Computed values

- ScGdS₃ (space group Pnma, No. 62): AM05 calculated band-gap energy 1.10 eV [measured: band gap = 2.1 eV (optical band gap)]
- copper iron selenide (space group P-42m, No. 111), r2SCAN-optimized structure: r2SCAN0 calculated band-gap energy 2.45 eV
- Na3WO4Cl (space group P4/nmm), on the r2SCAN structure: G0W0 from r2SCAN, plus r2SCAN's shift by spin-orbit coupling calculated band-gap energy 7.70 eV
- ZnCs₂Ge₃S₈ (space group P2₁/c, No. 14), r2SCAN+rVV10 optimized structure: r2SCAN0 (remark: it relaxed far from the starting structure) calculated band-gap energy 4.10 eV [measured: ZnCs2Ge3S8 (phase not stated): band gap = 3.32 eV]